First-principles data

formula & symmetry & case & method & remark & result & lab value \\
\hline
MnFe₂Co₂ & Fmmm & (001) in-plane biaxial strain of +0.75% & GGA-PBEsol & - & atomic volume 11 Å³/atom & - \\
WO3 & Pm-3m & - & PET-OMAD-S (machine-learned potential) & without LO-TO splitting & top zone-centre optical mode 582 cm⁻¹ & - \\
GaAlNP & Pmc21 & - & GGA-PBEsol & doubtful: the gap is so narrow that the bands may be crossed or inverted & calculated min. direct gap 0.247 eV & - \\
Zn₃Ga₂O₆ & R3m & - & r²SCAN & - & calculated bandgap energy 1.5 eV & - \\
ordered Sc₀.₅Al₀.₅N & P3m1 & (0001) in-plane biaxial strain of -1.5% & GGA-PBE & - & atomic volume 12 Å³/atom & - \\
Na2SrSiS4 & P-421m & - & PET-MAD-S 1.6 (machine-learned potential) & - & E_form -1.4 eV per atom & - \\
WSi₃C₄ & P3m1 & +2.25% (0001) biaxial strain, out-of-plane dimension fixed & GFN1-xTB (tight binding) & - & calculated bandgap energy 0.0 eV & - \\
FeCo & R-3m & on the lattice of IrCo & GGA-PBEsol & - & Drude plasma energy ħω_p along the c axis 5.776 eV; directionally averaged resistivity–mean free path product 6.600 10⁻¹⁶ Ω m²; ρλ figure of merit for basal-plane transport 5.965 10⁻¹⁶ Ω m²; out-of-plane (c-axis) ρλ product 8.385 10⁻¹⁶ Ω m² & - \\
Sr₂ZnBi₂ & Ibam & - & RPBE & doubtful: it includes the strain energy of another functional's geometry & E_form -0.7 eV per atom & - \\
Ca₂TiSiO₆ & P4/mmm & - & SevenNet-l3i5+D3(BJ) (machine-learned potential) & - & atomic volume 10 Å³/atom & Ca2TiSiO6 (Fm-3m): volume = 10.17 Å³/atom (diffraction) \\
W₂MoSi₆ & C2/m & uniaxial [001] strain of +2.4% & GGA-PBE & doubtful & density of electronic states g(E) within roughly 0.2 eV on either side of the Fermi level 0.098 states/eV per atom & - \\
MnFeCo₃Ni₃ & P4̄m2 & - & MEAM (force field) & - & lowest q = 0 optical phonon frequency ν_opt (minus sign if imaginary) 139.0 cm⁻¹ & - \\